r2SCAN+rVV10 predicts that tetragonal InAuTe2 [P-42m] has a mean atomic volume of 33 Å³/atom.
r2SCAN predicts that KLaS2 [R-3m] has a mean atomic volume of 29 Å³/atom. Experimentally, it has a volume of 28.79 Å³/atom (300 K, diffraction).